## Zn6S2Se3Te (Cm), neutral S vacancy (site 1 of 2), 36-atom cell
HSE06 hybrid DFT results
theoretical largest gap near E_F: 2.191 eV
theoretical electronic gap between occupied and empty levels: 2.191 eV

## In3Ga5P8 (Cm, No. 8), Ga_i×, 48-atom cell
mTASK results
remark: doubtful
theoretical largest gap near E_F: 1.405 eV

## Na2ZnGe2Se6 (Fmmm, No. 69), As_Se (2-fold site), 1 in 24
DD-r²SCANH results
theoretical largest gap near E_F: 1.715 eV
theoretical electronic gap between occupied and empty levels: 1.715 eV
net μ_spin per cell: 1 μ_B
largest local magnetic moment (spin contribution): 0.398 μ_B
expt.: undoped Na2ZnGe2Se6 (tetragonal): band gap = 2.36 eV

## tetragonal PbO, Zr_Pb, 1 in 16
rVV10 results
theoretical largest gap near E_F: 1.466 eV
theoretical electronic gap between occupied and empty levels: 0.000 eV
expt.: undoped PbO (tetragonal, P4/nmm): band gap = 1.9 eV (indirect)

## SrYAuSe3 (Cmcm, No. 63), P_Se (6-fold site), 1 in 18
DFT (PBEsol) results
theoretical largest gap near E_F: 0.942 eV
theoretical electronic gap between occupied and empty levels: 0.000 eV

## BaSn3O4 (P-62c, No. 190), Sr_Ba, 16.7% Sr
r²SCAN+D3(BJ) results
theoretical largest gap near E_F: 2.155 eV
theoretical electronic gap between occupied and empty levels: 2.155 eV

## phenacite-type Ge3N4
vdW-DF3-opt1 results
theoretical largest gap near E_F: 2.174 eV
theoretical electronic gap between occupied and empty levels: 2.174 eV

## Ga5AlP3Sb3 (Pmm2, No. 25)
r²SCAN+D4 results
theoretical largest gap near E_F: 0.566 eV
theoretical electronic gap between occupied and empty levels: 0.566 eV

## LuAlB2O6 (R-3), Cd substituting for Al, 1 in 4
DD-PBE0 results
theoretical largest gap near E_F: 6.901 eV
theoretical electronic gap between occupied and empty levels: 0.000 eV
net μ_spin per cell: 1 μ_B
largest local magnetic moment (spin contribution): 0.107 μ_B

## Pb4SnTe5 (Immm, No. 71)
BEEF-vdW results
theoretical largest gap near E_F: 0.643 eV
theoretical electronic gap between occupied and empty levels: 0.643 eV
expt.: Pb0.8Sn0.2Te (alloy, Fm-3m): band gap = 0.21 eV (300 K, p-type, electrolyte contact, near-surface region, capacitance-voltage extrapolation)

## Al5As2Sb3 (R3m, No. 160), As_Sb× (site 2 of 3), 40-atom cell
GW (G0W0 from r²SCAN) results
theoretical largest gap near E_F: 1.395 eV
theoretical electronic gap between occupied and empty levels: 1.395 eV

## Al7P2As3Sb2 (R3m, No. 160), Al_As× (site 1 of 3), 56-atom cell
HSE06 hybrid DFT results
remark: doubtful
theoretical largest gap near E_F: 0.589 eV

## MgInCl3 (Pm-3m, No. 221), Br_Cl, 1 in 24
DD-r²SCANH results
remark: doubtful: the cell's symmetry or starting geometry may have kept it from a lower structure
theoretical largest gap near E_F: 5.255 eV
theoretical electronic gap between occupied and empty levels: 5.255 eV

## scheelite-type YVO4 (I4_1/a, No. 88), P_O, 1 in 16
HSE06 hybrid DFT results
theoretical largest gap near E_F: 1.570 eV
theoretical electronic gap between occupied and empty levels: 1.570 eV
net μ_spin per cell: 1 μ_B
largest local magnetic moment (spin contribution): 0.375 μ_B
expt.: undoped YVO4 (zircon, I41/amd): band gap = 3.8 eV (single crystal, optical absorption and reflectance)

## bromargyrite (AgBr), I_Br, 1 in 16
r²SCAN+D3(BJ)-ATM results
theoretical largest gap near E_F: 1.247 eV
theoretical electronic gap between occupied and empty levels: 1.247 eV
expt.: undoped AgBr (Fm-3m): band gap = 2.69 eV (4.2 K, optical absorption)

## FePS (P2_1/c, No. 14), Os_Fe, 1 in 12
HSE06 hybrid DFT results
remark: doubtful: the cell isn't fully relaxed
theoretical largest gap near E_F: 1.423 eV
theoretical electronic gap between occupied and empty levels: 1.423 eV
expt.: undoped FePS (arsenopyrite type, P21/c): band gap = 0.25 eV (ceramic, thermal gap, from data above 500 K, resistivity versus temperature)